Ge3C (P6_3mc) was studied in DFT (r2SCAN), where its lattice constant a equals 3.612 Å and its lattice constant c equals 12.15 Å.

Experiment gives Ag2O (Pn-3m) a band gap of 1.2 eV (approximate value). Within hybrid DFT (HSE06), cubic Ag2O (Pn-3m) is found to have a theoretical band gap of 1.18 eV.

Experimentally, Te (P3121) has a volume of 33.99 Å³/atom (diffraction). trigonal tellurium was studied in WC, where its volume equals 31.8 Å³ per atom.

cubic boron arsenide(110) surface (10.2 Å thick film) was studied in DFT-PBE, where its surface energy equals 1.46 J/m².

Within DFT (r2SCAN), a nanosheet of TiHfS2Se2 is found to have a theoretical widest gap near the Fermi level of 0.386 eV and a theoretical gap between filled and empty levels of 0.386 eV.

Substitutional Nb on the Mo site (NbMo) in tungsten molybdenum telluride WMoTe4 (P-6m2) (1 out of 4) was studied in PBE+D3(BJ), where its lattice constant a equals 3.519 Å, its lattice constant c equals 13.38 Å, its mean distance from the doped site to its 6 nearest neighbours equals 2.745 Å and its change in volume per atom equals -0.481 %.

CuYAsP(100) surface (P4/nmm) (3.8 Å thick film) was studied in DFT-PBEsol, where its mean distance to the nearest neighbour equals 2.457 Å, its distance between the film's outermost nuclei equals 2.984 Å and its shortest distance between two atoms equals 2.288 Å.

Experimentally, ZrC (Fm-3m) has a formation enthalpy of -192 kJ/mol (face-centred cubic, 298 K). Within rSCAN, rock-salt ZrC (Fm-3m) (remark: doubtful: it includes the strain energy of another functional's geometry) is found to have a formation energy of -1.07 eV per atom.

Substitutional Cr on the Mn site (CrMn) in MnS2 (manganese disulfide) (Fd-3m) (25% Cr doping) was studied in DFT-PBEsol, where its lattice constant a equals 9.344 Å, its mean distance from the doped site to its 6 nearest neighbours equals 2.327 Å and its change in volume per atom equals -0.958 %.

Sb substituting for Te (next to 2 Cd, 1 Mg and 1 Zn) in Mg2Cd3ZnTe6 (C222) (8.33% Sb) was studied in DFT-PBE (remark: doubtful: the moment doesn't fit the electron count, so bands are partly filled on this k-mesh), where its net spin moment of the cell equals 0.658 μB and its largest spin moment on one atom equals 0.136 μB.

Substitutional Zn on the Cd site (ZnCd) (site 2 of 4) in Cd4SSe3 (R3m) (1 out of 16) was studied in DFT-PBEsol, where its lattice constant a equals 4.236 Å, its lattice constant c equals 41.63 Å, its mean distance from the doped site to its 4 nearest neighbours equals 2.427 Å and its change in volume per atom equals -1.426 %.

Within DFT-PBEsol, substitutional S on the P site (SP) in MoP (molybdenum phosphide) (P3m1) (1 out of 18) is found to have a substitution energy of 0.42 eV.

Within DFT (r2SCAN), a (111)-cut slab of TiH2 (titanium dihydride) (≈8-Å-thick layer) is found to have a theoretical band gap of 0.00 eV.

A neutral vacancy on the Cl sublattice (VCl) in K4I3Cl (Pm-3m) (32-atom host supercell) was studied in RPBE (remark: doubtful: the moment doesn't fit the electron count, so bands are partly filled on this k-mesh), where its net spin moment of the cell equals 0.749 μB and its largest spin moment on one atom equals 0.077 μB.

Within DFT (LDA), the (100) face of güggenite (Cu2MgO3) (4.0 Å thick film) is found to have an ionization potential of 5.58 eV.

In the lab, CdSe (F-43m) shows a band gap of 1.7 eV (sphalerite, 300 K, direct). Within hybrid DFT (HSE06), zinc-blende CdSe (F-43m) is found to have a theoretical band gap of 1.45 eV.